According to GW (G₀W₀@PBE), cubic perovskite CsCaF3 has a theoretical E_g^dir of 10.52 eV.
At the DFT-LDA level, Cd4SeTe3 (P-4m2) (constrained to the Hg4SeTe3 lattice) shows a theoretical E_g^dir of 0.328 eV.
According to HSE06@PBE, Ga2AlPAs2 (I-4m2) has a theoretical E_g^dir of 2.140 eV.
According to DFT-LDA, normal spinel MgAl2O4 (biaxially strained by -3% in the (001) plane) has a theoretical E_g^dir of 5.353 eV.
According to r2SCAN meta-GGA, antifluorite K2Se has a theoretical E_g^dir of 2.671 eV.
According to GW (G₀W₀@PBE), CuAu-ordered GaAlN2 has a theoretical E_g^dir of 4.310 eV.
At the r²SCAN+rVV10 level, zinc blende ZnS shows a theoretical E_g^dir of 2.711 eV. In experiments on it, the band gap is 3.68 eV (cubic, 298 K).
At the HSE06 hybrid DFT level, LiO3Br (R3m) shows a theoretical E_g^dir of 5.343 eV.
According to MS2, GaAl2P2Sb (P3m1) has a theoretical E_g^dir of 1.050 eV.
At the GW (G₀W₀@PBEsol) level, antifluorite K2O (Fm-3m) shows a theoretical E_g^dir of 3.852 eV.
According to HSE06@PBE, Ga2AlP2Sb (I-4m2) (constrained to the Ga2AlP2As lattice) has a theoretical E_g^dir of 1.290 eV.
At the rVV10 level, TlYS2 (R-3m) shows a theoretical E_g^dir of 2.372 eV.
At the HSE06 hybrid DFT level, SnGeSi4 (I-4m2) (+1.5% biaxial strain in the (001) plane) shows a theoretical E_g^dir of 0.769 eV.
According to DFT-LDA, w-BN (P63mc) (under 9 GPa) has a theoretical E_g^dir of 8.270 eV. In the lab, BN (hexagonal (layered), P63/mmc) shows a smallest direct gap of 6.42 eV (film, 300 K, photocurrent excitation spectroscopy).
At the r²SCAN0 level, PbTiO3 (P4mm) (+3% biaxial strain in (001), no Poisson relaxation) shows a theoretical E_g^dir of 4.473 eV.
At the HSE06@PBE level, 3C-SiC (F-43m) (at 6 GPa) shows a theoretical E_g^dir of 5.801 eV. When SiC (3C, F-43m) at ambient pressure is measured, the smallest direct gap is 5.8 eV (X5v-X1c critical point transition, assigned with band calculation, reflectivity).